Crystal; Symmetry; measured; Method; Remark; Computed band gap [eV]
tetragonal K2InGaSn4; #122; -; HSE06; -; 0.8
tetragonal lithium metaborate; -; LiBO2 (P21/c): optical gap 7.56 eV (vacuum-UV transmission cutoff); DD-r²SCANH; -; 11.4
Pb4HfSn3O12; R3; -; r²SCAN+rVV10; -; 3.4
triclinic SmYbHf2Si8C3N11; #1; -; HSE06; 4f levels left out; 2.3
triclinic Ga3Si6P3N16; #1; -; HSE06; -; 5.8
orthorhombic Bi2SnS4; #62; Bi2SnS4 (hexagonal): band gap 0.54 eV; r²SCAN; -; 0.9
cubic AcP (actinium phosphide); #225; -; HSE06; -; 0.5
triclinic Bi8Zr3Ti5O28; #1; -; r²SCANh; -; 3.8
orthorhombic Cs2Ge4O9 (cesium tetragermanate); #19; -; r²SCAN0; -; 6.0
rhombohedral ZnPd3O7; #148; -; r²SCAN; -; 1.4
cubic CsSnCl3 (cesium tin trichloride); #197; CsSnCl3 (phase not stated): band gap 2.8 eV; HSE06; -; 1.8
Ti2WZn; Fm-3m; -; r²SCAN; -; 0.0